DFT results

Cs2CrF6 (Fm-3m)
functional: r2SCAN+U
volume per atom: 20.0 Å³/atom
experimental value: volume = 20.40 Å³/atom (diffraction)

MgMn3C (Pm-3m)
functional: DFT (PBE)
calculated density: 5.53 g cm⁻³
decomposition energy (negative if stable): 100 meV atom⁻¹
cohesive energy Ec: 4.18 eV/atom
D(EF): 0.49 per eV per atom

beta-Na2S2 (P63/mmc)
functional: HSE06 hybrid DFT
magnetization M: 0.00 μB/atom

TbSbS3 (Cmc21)
functional: r2SCAN meta-GGA
E_form: -1.28 eV/atom

Cs3TlSn4 (Cmcm)
functional: DFT (PBE)
volume per atom: 50.6 Å³/atom

Y2Mg6S9 (C2/m)
functional: HSE06 hybrid DFT
E_form: -1.77 eV/atom

ZnGaAlTe4 (I-4)
functional: HSE06 hybrid DFT
calculated electronic band gap: 1.60 eV

Ta2OsB2 (P4/mnc)
functional: DFT (PBE)
B0: 306 GPa